* HfNiSi2 in Pmn21: r2SCAN (remark: doubtful: it includes the strain energy of another functional's geometry) E_f -0.56 eV per atom
* Pb2FeNbO6 in Pmm2, no. 25: PBEsol (remark: not the ground state; doubtful: the moment doesn't fit the electron count, so bands are partly filled on this k-mesh) highest spin magnetic moment among all atomic sites 3.413 μ_B [expt.: PbFe0.5Nb0.5O3 (alloy, rhombohedral perovskite, R3): ordered moment = 0.8 μB (polycrystal, for Fe, 77 K, neutron diffraction)]
* BiPd in P6_3/mmc, no. 194: PBEsol atomic volume 22.1 Å³/atom [expt.: volume = 22.04 Å³/atom (diffraction)]
* ordered W0.5Mo0.5Te2 in Pmmn, no. 59, two-dimensional structure, 1L: rev-vdW-DF2 cleaving energy 0.37 J m⁻²
* RuPt2RhNi2 in C2, no. 5: PBE net magnetization 0.27 μ_B/atom
* Rb2CaHfSe4 in C2/m, no. 12, (010)-oriented surface, thickness t = 8.1 Å: LDA ionisation energy 4.56 eV
* tetragonal lanthanum niobate: MACE-MPA-0 (machine-learned potential) atomic volume 14.5 Å³/atom [expt.: LaNbO4 (C2/c): volume = 13.95 Å³/atom (diffraction)]
* TaMoSTe3 in P3m1, no. 156, bismuth-for-tellurium substitution (BiTe) (site 3 of 3), 16.7% Bi-doped: rev-vdW-DF2 (remark: doubtful: the average over energy may be far from the value at the Fermi level itself, and can even change the other way) electronic density of states near the Fermi level (within about 0.4 eV) 0.624 states/eV per atom
* Ni2AsI, film with its surfaces parallel to the (11-20) planes, with a thickness of about 8 Å, orientation given in the ordered crystal's own axes: PBE electron work function 4.62 eV
* W3Mo3B2P2 in Amm2: PBE E_f -0.23 eV per atom
* CrFeNiCu in P4mm, (110) surface, 3.4 Å film: PBE (remark: doubtful: it includes the strain energy of another functional's geometry) surface formation energy 2.08 J m⁻²
* ZrTaMo in Cmmm, no. 65, (010)-oriented surface, thickness t = 13.9 Å: SevenNet-l3i5 (machine-learned potential) surface formation energy 1.33 J m⁻²
* RhSn in P2_13, no. 198, (001)-oriented surface, thickness t = 10.3 Å: r2SCAN theoretical band-gap energy 0.00 eV
* Si5C3 in P-43m, no. 215: PET-OMat-S (machine-learned potential) maximum zone-centre phonon frequency ω_max of the modelled cell 680.2 1/cm
* ordered Hf0.5Ti0.5O2 in P2_1/m, no. 11, neutral vacant hafnium site (VHf), supercell size: 24 atoms: PBE (remark: doubtful: the cells may be in different spin or electronic states, so their differences needn't come from the stated change) total spin magnetic moment of the cell 4 μ_B, highest spin magnetic moment among all atomic sites 0.772 μ_B
* NiPdGe2 in Pmn21, (100) surface, 3.5 Å film: r2SCAN mean nearest-neighbour (NN) spacing 2.442 angstrom, z_max − z_min of the slab's atomic positions 2.642 angstrom, separation of the closest pair of atoms 2.442 angstrom